Simulation summary

LiRhSe2 (R3m, No. 160) by DFT-HSE06 → volume per atom 19.6 Å³/atom
NbRhSn (F-43m) by DFT-r2SCAN → volume per atom 19.6 Å³/atom; vs observed: volume 19.21 Å³/atom (diffraction)
Zr4AuCu (Cmmm, No. 65) by DFT-HSE06 → volume per atom 20.4 Å³/atom
Ba2ZrNbO6 (Fm-3m, No. 225) by DFT-r2SCAN → volume per atom 14.3 Å³/atom
Sr2CdP2 (Cmc2_1, No. 36) by optB88-vdW → volume per atom 27.4 Å³/atom
MoAlSb (I4mm, No. 107) by AM05 → volume per atom 17.0 Å³/atom
MoTa3Nb2C3 (P3m1, No. 156) by DFT (LDA) → volume per atom 13.2 Å³/atom
ZnHgS2 (I-42d) by DFT-r2SCAN → volume per atom 22.5 Å³/atom
Sn3SiGe3C3 (Cm, No. 8) by DFT-PBEsol → volume per atom 17.4 Å³/atom
Zn3CdSb4P4 (P1) by SG4 → volume per atom 22.7 Å³/atom
Sc2ZrIn (P4/mmm) by TM → volume per atom 22.7 Å³/atom
TiSnS4 (P3m1, No. 156) by r2SCAN+rVV10 → volume per atom 21.5 Å³/atom